r²SCAN+D3(BJ) gives CSi3O8 (C2/m) (remark: without LO-TO splitting) an ω_max(Γ) of 1005 1/cm.
r²SCAN+SOC gives tetragonal Ba2HfPbO6 (P4/mmm, No. 123) (+2.4% uniaxial deformation along [001], cell otherwise fixed) (remark: doubtful) a hole conductivity effective mass (directional harmonic mean) of 0.836 m₀.
DFT (r2SCAN) gives trigonal TiSiC2 (P3m1, No. 156) (remark: doubtful) an electron effective mass of 0.96 m₀.
DFT-PBE gives trigonal ZrTaNb4N6 (P3m1, No. 156) (15 GPa) a density of states within about 0.4 eV of the Fermi energy of 0.423 states/eV per atom.
DFT-PBE gives Mg2Cd3HgTe6 (Cm) (+3% biaxial strain in the (100) plane, other dimensions held) a hole conductivity effective mass (directional harmonic mean) of 0.196 m₀ and an avg. in-plane stress (+ = tension) of 1.970 GPa.
DFT-PBEsol predicts that hexagonal YAlO3 (P6_3/mmc, No. 194) has a formation energy of -3.3 eV/atom. Experimentally, YAlO3 (perovskite, Pnma) has a formation enthalpy of -1813.4 kJ/mol (298 K).
PET-MAD-S 1.6 (machine-learned potential) gives Pb2CGe (Cm) (-1% biaxial strain in the (100) plane) a volume of 24 Å³ per atom.
rigid-ion Morse (force field) predicts that MgTiO3 (R-3) (on the lattice of MgSiO3) has a VRH shear modulus G of 117.1 GPa, a Hill Young's modulus EH of 311.6 GPa, an elastic modulus C11 of 495.1 GPa, an elastic modulus C12 of 254.8 GPa, an elastic modulus C13 of 209.2 GPa and an elastic modulus C33 of 443.1 GPa.
DFT-PBEsol predicts that L12 LaSn3 (Pm-3m, No. 221) has a longitudinal wave speed cL in a polycrystal of 3.446 km/s, a vt (polycrystal) of 1.897 km/s and a Debye characteristic temperature from elastic data of 209.9 K. When it is measured, the Debye temperature is 205 K (calorimetric, experimental value quoted from Bucher et al.).
optB88-vdW predicts that TiVGe2Si2 (C2) has a density of states within about 0.2 eV of the Fermi energy of 0.434 states/eV per atom.
DFT-PBE gives rhombohedral AgNiAl3 (R3m, No. 160) a density of states within about 0.2 eV of the Fermi energy of 0.493 states/eV per atom, a free-carrier plasma energy averaged over all directions of 6.803 eV, an intraband plasma frequency ωp (E ∥ ab) of 6.656 eV, a Drude plasma energy ħω_p along the c axis of 7.087 eV, a ρ0λ averaged over transport directions of 8.984 10⁻¹⁶ Ω m² and a ρ0λ within the basal plane of 8.956 10⁻¹⁶ Ω m².
DFT (r2SCAN) predicts that K3Sb (P63/mmc) has a mass per unit volume of 2.307 g cm⁻³, a mean nearest-neighbour distance of 3.545 Å, an a of 6.074 Å, a c lattice constant of 10.77 Å and a mean first-shell distance ⟨R⟩ for the K site of 3.854 Å. In experiments on it, the density is 2.35 g/cm³ (hexagonal, calculated from crystal structure) and a = 6.025, c = 10.693 Å (Na3As type).
DFT-PBEsol gives a 2D sheet of Hg3AsSe4I (isotropic in-plane strain of +1%) (remark: doubtful) an ionization energy of 5.8 eV.
MACE-MPA-0+D3(BJ) (machine-learned potential) gives a sheet of SnO2 a formation energy of -1.7 eV/atom.
r²SCAN+D3(BJ) predicts that cubic perovskite CsCdCl3 ((001) in-plane biaxial strain of -1.5%) has a strain energy per atom of 3.790 meV per atom and an avg. in-plane stress (+ = tension) of -1.256 GPa.
r²SCAN+D3(BJ) predicts that phenacite-type Ge3N4 ((0001) in-plane biaxial strain of +3%) has a strain energy per atom of 29.52 meV per atom and an avg. in-plane stress (+ = tension) of 12.39 GPa.